{"compound": "Sr2LaTaO6", "space_group": "C2/m", "system": "-3% biaxial strain in the (001) plane", "method": "HSE06", "calculated Eg^dir [eV]": 5.322, "elastic strain energy [meV per atom]": 16.27, "avg. in-plane stress (+ = tension) [GPa]": -5.655}
{"compound": "AlCl5H2", "space_group": "P1", "method": "HSE06+D3", "calculated Eg^dir [eV]": 6.902}
{"compound": "S4SeTeZn6", "space_group": "P3m1", "method": "HSE06", "calculated Eg^dir [eV]": 1.240}
{"compound": "C10H12N2O8S2", "space_group": "P-1", "system": "+2% biaxial strain in the (001) plane", "method": "GLLB-SC", "calculated Eg^dir [eV]": 6.133}
{"compound": "CsF6LiZr", "space_group": "P312", "system": "-3% equibiaxial strain in (0001)", "method": "GW (G0W0 from r2SCAN)", "calculated Eg^dir [eV]": 10.71}
{"compound": "C6H4ClBi3", "space_group": "P-1", "method": "HSE06+D3(BJ)", "calculated Eg^dir [eV]": 0.885}
{"compound": "BGa3InP5", "space_group": "R3m", "method": "GW (G0W0 from r2SCAN)", "calculated Eg^dir [eV]": 0.922}
{"compound": "ordered Mg0.25Cd0.75O", "space_group": "Pmmm", "system": "+1.5% equibiaxial strain in (001)", "method": "HSE06", "calculated Eg^dir [eV]": 1.307, "elastic strain energy [meV per atom]": 3.820, "avg. in-plane stress (+ = tension) [GPa]": 3.498}
{"compound": "C6H2B2Cl2S4", "space_group": "P-1", "method": "HSE06+D3(BJ)", "calculated Eg^dir [eV]": 4.094}
{"compound": "PtS6Zr2", "space_group": "P-3m1", "method": "HSE06", "calculated Eg^dir [eV]": 1.994}
{"compound": "CH7P7O4", "space_group": "Pc", "system": "P = 1.5 GPa", "method": "HSE06+D3(BJ)", "calculated Eg^dir [eV]": 2.195}
{"compound": "LiRhS2", "space_group": "R-3m", "method": "r²SCAN", "calculated Eg^dir [eV]": 1.322}
{"compound": "lead zirconate (PbZrO3)", "space_group": "R-3", "method": "HSE06", "remark": "doubtful: it relaxed to a cell whose proportions differ from the given one's by over 8%", "calculated Eg^dir [eV]": 4.894}
{"compound": "zinc silicon phosphide (ZnSiP2)", "space_group": "Pna21", "system": "+1.5% uniaxial deformation along [100], cell otherwise fixed", "measured": "unstrained ZnSiP2 (I-42d): smallest direct gap = 2.96 eV (300 K, electroreflectance)", "method": "r2SCANh", "calculated Eg^dir [eV]": 2.471, "median ħω of optical transitions [eV]": 5.394}
{"compound": "AgBrOPb", "space_group": "P4/nmm", "system": "P = 4 GPa", "method": "DD-RSH-CAM", "calculated Eg^dir [eV]": 2.212}
{"compound": "γ-nitrogen", "measured": "N2 (Pa-3): optical gap = 8.5 eV (film, 6 K, VUV absorption)", "method": "rev-vdW-DF2", "calculated Eg^dir [eV]": 7.048}